1. moissanite-6H (carborundum): PET-OMAD-S (machine-learned potential) formation energy -0.27 eV/atom [experiment: formation enthalpy -65.2 kJ/mol (6H, 298 K)]
2. Cs3CuO [P63/mmc], -0.5% uniaxial strain along [1-100]: HSE06 computed band gap 2.43 eV
3. monoclinic MgLa2TiO6 [P2_1/c], uniaxially strained by +0.8% along [100]: PBEsol longest distance from La to its first shell of neighbours 2.785 Å, mean transverse strain -0.258 %
4. smithsonite (zinc(II) carbonate) [R-3c], under 10 GPa: PBEsol volume 8.7 Å³/atom [experiment: ZnCO3 (R-3c) at ambient pressure: volume 9.39 Å³/atom (diffraction)]
5. TlNiSnO4 [P-3m1]: r²SCAN largest spin moment on one atom 1.660 μB
6. cubic Ni7Au [Fm-3m]: PBEsol volume 11.3 Å³/atom
7. tetragonal zircon BiVO4 [I41/amd], at 9 GPa: PBEsol change in volume -6.157 %
8. rhombohedral Sb2Te3 (diantimony tritelluride) [R-3m]: PBE+D3(BJ) energy relative to the C2/m structure -48.73 meV/atom
9. Mg2Si [Fm-3m]: PBE shear modulus (Hill average) 45.61 GPa, Young's modulus (Hill average) 106.9 GPa, elastic constant C11 116.5 GPa, elastic constant C12 23.29 GPa, elastic constant C44 44.95 GPa [experiment: shear modulus 47.6 GPa (Voigt average from measured stiffnesses), Young's modulus 117 GPa, C11 121 GPa, C12 22 GPa (300 K), C44 46.4 GPa]
10. MgIn2N2F2 [F-43m]: r²SCAN density 5.231 g/cm³, mean distance to the nearest neighbour 2.077 Å, lattice constant a 9.332 Å, mean distance from the In site to its 3 nearest neighbours 2.186 Å
11. rhombohedral GaBi (gallium bismide) [R-3m]: r²SCAN formation energy 0.29 eV/atom
12. rock-salt magnesium telluride, NaCl-type starting structure: AM05 energy relative to the zinc blende structure 20.78 meV/atom
13. monoclinic Na2VAlO4 [C2/m], FM: PBE magnetic moment 0.25 μB/atom
14. cubic Y2CaSe4 [Fd-3m]: HSE06@PBE computed band gap 3.12 eV
15. tetragonal hafnium(IV) oxide: GW (G0W0@LDA) computed band gap 6.53 eV [experiment: HfO2 (P21/c): band gap 5.9 eV]
16. monoclinic SiO2 (silicon(IV) oxide) [Cc], under 2 GPa: PBEsol volume 14.0 Å³/atom [experiment: SiO2 (Cc) at ambient pressure: volume 14.74 Å³/atom (diffraction)]